DFT results

We ran optB86b-vdW on K2HfH2F4 (Amm2) (remark: doubtful: the cell and its end members may not have kept one structure) and found that its energy of mixing from K2HfH6 and K2HfF6 in the P-62m structure is 5.050 meV/atom. We ran PET-OMat-S (machine-learned potential) on the (110) surface of Zr3Fe2Ir (P4/mmm) (4.5 Å film) and found that its surface energy is 1.50 J/m². We ran HSE06 on the (010) surface of Cu2CdSiSSe3 (Cm) (4.0 Å film) and found that its calculated band gap is 2.68 eV. When a Sn(Ti) center (site 1 of 4) in VTi4C2N3 (No. 160) (1 in 16) is calculated with PBEsol+DMFT, the largest lasting moment of a d shell in the paramagnet is 0.431 μB and the largest instantaneous moment of a d shell is 1.850 μB. When Zr3Sc6SO2 (No. 12) is calculated with r²SCAN, the calculated band gap is 0.00 eV. When CoAlMoTi3 (No. 38) is calculated with optPBE-vdW (remark: doubtful: it includes the strain energy of another functional's geometry), the formation energy is -0.31 eV per atom. When Os6TiTa2Mg3 (No. 65) is calculated with HSE06, the calculated band gap is 0.00 eV. We ran PBEsol on a Li(Zn) center (next to 6 Cu, 2 Pd and 4 Zn) in Zn6Cu5Pd (No. 12) (1 in 18) and found that its lattice constant a is 3.790 Å, its lattice constant b is 11.41 Å, its lattice constant c is 6.963 Å, its mean distance from the doped site to its 12 nearest neighbours is 2.619 Å and its change in volume per atom is -0.298 %. When an Au(Pt) center in Cu3Ag2Pt (No. 8) (1 in 9) is calculated with BEEF-vdW, the density of states within about 0.4 eV of the Fermi level is 0.322 states/eV per atom. When a Zn4HgS3Te2(11-20) slab (No. 160) (6.1 Å film) is calculated with OFR2, the electron affinity is 3.84 eV. When a Mo2W2Ta(0001) slab (No. 166) (13.7 Å film) is calculated with HISS (remark: doubtful: it includes the strain energy of another functional's geometry), the surface energy is 3.63 J/m². We ran LDA on a Sn6CuAu5(10-10) slab (No. 162) (6.4 Å film) and found that its density of states within about 0.2 eV of the Fermi level is 0.611 states/eV per atom. When Y2CaO2 (No. 139) is calculated with PBEsol, the elastic constant C33 is 58.00 GPa, the elastic constant C44 is 11.98 GPa, the Poisson's ratio (Hill average) is 0.263, the longitudinal speed of sound in a polycrystal is 4.754 km/s, the transverse speed of sound in a polycrystal is 2.698 km/s and the elastic Debye temperature is 303.6 K. We ran HISS on a Ru5TaSi4(110) slab (No. 123) (8.2 Å film) and found that its density of states within about 0.2 eV of the Fermi level is 0.246 states/eV per atom. When the (10-10) surface of SrZnO2 (P3121) (11.4 Å film) is calculated with HISS, the calculated band gap is 4.11 eV. Experimentally, SrZnO2 (Pnma) has a band gap of 3.95 eV (nanostructure, optical absorption edge). We ran HSE12s on a sheet of V2CAs2 (R-3m) (1 layer) and found that its work function is 5.21 eV.